Calculated properties

| formula | symmetry | system | measured | theory | remark | result |
|---|---|---|---|---|---|---|
| Ge1 Ru2 Si1 (100) | P2₁ | film thickness 19.2 Å | - | DFT (PBE) | - | surface energy σ 1.77 J m-2 |
| tetragonal WSi₂ (001) | I4/mmm | film thickness 7.9 Å | - | DFT (PBE) | - | surface energy σ 2.42 J m-2 |
| Al1 In2 P2 Sb1 (010) | Imm2 | film thickness 4.3 Å | - | DFT (r2SCAN) | - | electron affinity 3.42 eV |
| Cd4SSe3 | Cm | As substituting for Se (site 2 of 3), 8.33% As | - | PBE+D3 | - | theoretical widest DOS gap near the Fermi level EF 0.572 eV; theoretical ε(lowest unoccupied) − ε(highest occupied) 0.000 eV |
| Ge1 N2 O1 Si1 | Cm | neutral antisite Ge on the Si sublattice (GeSi), vs. pure elements, 30 atoms/cell | - | DFT (PBEsol) | - | formation energy E_f 2.83 eV |
| Ni8TiGeSi6 | R3 | - | - | DFT (r2SCAN) | - | formation enthalpy -0.39 eV atom⁻¹ |
| hcp Zn | P6₃/mmc | - | shear modulus = 41.9 GPa (hexagonal), Young's modulus = 108.4 GPa (polycrystal, 298 K, commercially pure, fine-grained), C11 = 161 GPa (hcp), C12 = 34.2 GPa (hcp), C13 = 53 GPa (single crystal, 300 K), C33 = 62.3 GPa (hexagonal, single crystal) | PET-OMAD-S (machine-learned potential) | - | Hill-averaged shear modulus GH 27.57 GPa; Hill Young's modulus EH 74.20 GPa; C11 155.1 GPa; C12 70.57 GPa; C13 65.43 GPa; C33 74.41 GPa |
| Br1 Cl1 I2 K4 | I4/mmm | - | - | DFT (PBEsol) | - | hole effective mass (harmonic mean over directions) 0.684 m_0; Hill-averaged shear modulus GH 8.45 GPa; Hill Young's modulus EH 21.68 GPa; maximum phonon frequency at Γ (simulation cell) 132.9 cm⁻¹; VRH Poisson's ratio 0.282; longitudinal acoustic velocity (polycrystalline average) 2.925 km s⁻¹ |
| N5 Ti4 Zr1 (001) | I4/m | film thickness 4.3 Å | - | DFT (r2SCAN) | - | E_vac − EF 2.38 eV |
| BiSbSe2Te | R3m | sheet, 1 layer | bulk BiSbSe2Te (tetradymite solid solution, R-3m): band gap = 0.3 eV (77 K, scanning tunneling spectroscopy) | DFT-LDA | - | theoretical direct gap Eg,dir 1.174 eV |
| Pb1 S1 Sn1 Te1 (100) | Pmmn | film thickness 8.7 Å | - | hybrid DFT (HSE06) | - | theoretical direct gap Eg,dir 1.008 eV |
| LiC | Immm | Ca substituting for Li, under -1% of biaxial strain in the (001) plane, 1 in 32 | - | SevenNet-0 (machine-learned potential) | - | substitution energy E_sub -0.79 eV |
| S3 Sn2 Te1 | P3m1 | Bi dopant on a Te site (BiTe), 1 out of 4 | - | DFT (PBEsol) | - | near-Fermi-level density of states (DOS, window half-width ≈ 0.4 eV) 0.266 states/eV per atom |
| Ni6CuAl | P4/mmm | Pd substituting for Cu, 1 in 4 | - | DFT (PBEsol) | - | substitution energy E_sub -0.01 eV |
| Cd3Hg3Se5Te | P3m1 | - | - | DFT (r2SCAN) | - | lattice parameter along the a axis 4.407 angstrom; c lattice constant 21.61 angstrom |
| Cr1 N3 Ti2 (010) | Immm | film thickness 6.3 Å | - | DFT (PBE) | - | E_vac − EF 3.27 eV |
| Ge1 Ru2 Zn1 (110) | P4/mmm | film thickness 4.2 Å | - | DFT (PBEsol) | - | E_vac − EF 4.77 eV |
| θ-Al₂O₃ (100) | - | film thickness 17.4 Å | Al2O3 (phase not stated): mean surface energy = 0.9 J/m² | MACE-MPA-0+D3(BJ) (machine-learned potential) | - | surface energy σ 0.98 J m-2 |
| Mo2 S4 Se2 V1 | Cm | isolated sheet, number of layers: 1 | - | PBE+D3(BJ) | - | mean nearest-neighbour (NN) spacing 2.396 angstrom; geometric thickness (center to center of the outermost atoms) 3.282 angstrom; lattice parameter along the a axis 3.200 angstrom; b-axis lattice constant 16.65 angstrom |
| In2 Li1 Na1 Te4 | I422 | - | - | DFT (PBE) | doubtful: it includes the strain energy of another functional's geometry | formation enthalpy -0.52 eV atom⁻¹ |
| spinel Zn2SnO4 | Fd-3m | - | - | HSE03 | - | theoretical widest DOS gap near the Fermi level EF 2.085 eV; theoretical ε(lowest unoccupied) − ε(highest occupied) 2.085 eV |
| C1 N1 Nb1 Ta1 | Pmm2 | neutral H at an interstitial site (Hᵢ), 32-atom host supercell | - | DFT (r2SCAN) | - | near-Fermi-level density of states (DOS, window half-width ≈ 0.4 eV) 0.447 states/eV per atom |
| In2 Pd1 (010) | I4/mmm | film thickness 3.7 Å | - | DFT (PBEsol) | - | surface energy σ 0.80 J m-2 |
| Co2 Ni1 S2 Sn2 | C2/m | - | - | DFT (PBEsol) | - | total magnetic moment per atom 0.03 μ_B/atom |